First-principles data

Task: estimate the r2SCAN+D3(BJ) result for ytterbium oxychloride (YbOCl) (space group R-3m) (uniaxial strain ∥ [11-20]: -1%).
Answer: volume 17.9 Å^3/atom

Task: estimate the rev-vdW-DF2 result for Hf2TiS5Se (space group P3m1).
Answer: volume 21.4 Å^3/atom

Task: estimate the MACE-MPA-0 (machine-learned potential) result for ordered Hf0.4Zr0.4Ti0.2Se2 (space group R3m).
Answer: volume 21.6 Å^3/atom

Task: estimate the LDA+U result for PbMn2F6 (space group P-31m) (spin-polarized, FM).
Answer: volume 14.6 Å^3/atom

Q: What does CHGNet 0.3.0 (machine-learned potential) give for In4Al3P5As2 (space group R3m) (P = 2 GPa)?
A: The volume is 23.5 Å^3/atom.

Q: What does PET-OMAD-S (machine-learned potential) give for Al5Sc3 (space group Cmmm)?
A: The volume is 18.0 Å^3/atom.

Q: What does r2SCAN give for In3Ga2BN6 (space group P3m1)?
A: The volume is 12.6 Å^3/atom.

Task: estimate the PBEsol result for UCuGa (space group P6_3/mmc).
Answer: volume 16.7 Å^3/atom

Task: estimate the PBEsol result for ordered Ba1.5Ca0.5WO3F4 (space group P1).
Answer: volume 14.7 Å^3/atom

Q: What does PET-OMat-S (machine-learned potential) give for HfPd (space group P4/nmm) ((110) plane strained biaxially by -3%)?
A: The volume is 17.8 Å^3/atom.

Q: What does PBEsol give for HfCr2N (space group Amm2)?
A: The volume is 13.0 Å^3/atom.

Q: What does HSE06 give for Fe6GaGe2 (space group P-62m) (remark: doubtful)?
A: The volume is 13.5 Å^3/atom.

Task: estimate the PBEsol result for ordered In0.125Ga0.625Al0.25P0.25As0.75 (space group Fmm2).
Answer: volume 22.7 Å^3/atom

Q: What does PET-OMat-S (machine-learned potential) give for magnesium telluride (MgTe) (space group R3m)?
A: The volume is 34.5 Å^3/atom.
When MgTe (P63mc) is measured, the volume is 32.42 Å³/atom (diffraction).

Q: What does rVV10 give for CrPd2Ag (space group P4/mmm) (P = 4 GPa)?
A: The volume is 15.5 Å^3/atom.

Task: estimate the SevenNet-0 (machine-learned potential) result for CaBF5 (space group Pmn2_1).
Answer: volume 11.5 Å^3/atom

Task: estimate the r2SCAN result for CaBPO5 (space group P3121).
Answer: volume 10.7 Å^3/atom
In experiments on it, the volume is 10.65 Å³/atom (diffraction).

Q: What does PBEsol give for Co2PtPd (space group P4/mmm) (spin-polarized, FM)?
A: The volume is 12.8 Å^3/atom.

Task: estimate the MACE-MPA-0 (machine-learned potential) result for Pb3Zn2S5 (space group I-4m2).
Answer: volume 28.6 Å^3/atom

Q: What does GFN1-xTB (tight binding) give for WSi7C8 (space group P3m1)?
A: The volume is 11.6 Å^3/atom.

Task: estimate the PBEsol result for Zr3MoC4 (space group R-3m).
Answer: volume 12.0 Å^3/atom

Q: What does PBEsol give for Pb3MgSnSe5 (space group R-3m) (R-3m chemical order, 0% hetero-pairs)?
A: The volume is 26.4 Å^3/atom.

Q: What does SevenNet-l3i5 (machine-learned potential) give for Zr4SnC2Se (space group P-6m2)?
A: The volume is 17.5 Å^3/atom.

Q: What does r2SCAN give for Sr3Ga2SnGe (space group Imm2)?
A: The volume is 29.3 Å^3/atom.